Ag2 Ba1 Se4 Si1 [No. 121] by PET-MAD-S 1.6 (machine-learned potential) => mean atomic volume 26 Å^3/atom
Cd1 S1 Se1 Sr1 [No. 160] by GGA-PBEsol => mean atomic volume 24 Å^3/atom
Mg2 Mn1 Zr2 [No. 139], uniaxial [110] strain of -2% by CHGNet 0.3.0 (machine-learned potential) => mean atomic volume 20 Å^3/atom
Co3 Ru1 [No. 187] by OFR2 => mean atomic volume 11 Å^3/atom
Cu2 Ge1 Hg1 Se2 Te2 [No. 5] by r²SCAN => mean atomic volume 26 Å^3/atom
Ca1 Cu4 Sb12 [No. 204] by PET-OMat-S (machine-learned potential) => mean atomic volume 26 Å^3/atom
Ag2 Co5 Ir1 [No. 38], uniaxial [001] strain of +0.5% by GGA-PBEsol => mean atomic volume 13 Å^3/atom
Co4 Ni3 Pt1 [No. 12], (100) in-plane biaxial strain of -1.5% by MACE-MPA-0 (machine-learned potential) => mean atomic volume 11 Å^3/atom
Cd1 Cu1 O4 Zn2 [No. 10] by GGA-PBEsol => mean atomic volume 11 Å^3/atom
Ge3 V5 [No. 193], (0001) in-plane biaxial strain of -3% by GGA-PBEsol => mean atomic volume 13 Å^3/atom; vs experiment: unstrained Ge3 V5 (P63/mcm): volume 14.23 Å³/atom (diffraction)
Al7Bi3As2Sb2 [R3m] by r²SCAN => mean atomic volume 29 Å^3/atom
IrNi3Ge2 [P3m1] by PET-OMat-S (machine-learned potential) => mean atomic volume 13 Å^3/atom
C1 Cr1 N2 V2 [No. 69], (001) in-plane biaxial strain of -1% by GGA-PBEsol => mean atomic volume 8 Å^3/atom
Ba6Zn2HgIn3 [Immm] by MACE-MPA-0 (machine-learned potential) => mean atomic volume 37 Å^3/atom
ordered ScGa2Al0.5In0.5O6 [No. 5], uniaxial [100] strain of +2% by r²SCAN => mean atomic volume 12 Å^3/atom
3R-tantalum diselenide [No. 160], 2 GPa by rev-vdW-DF2 => mean atomic volume 21 Å^3/atom; vs experiment: TaSe2 (P63/mmc) at ambient pressure: volume 21.75 Å³/atom (diffraction)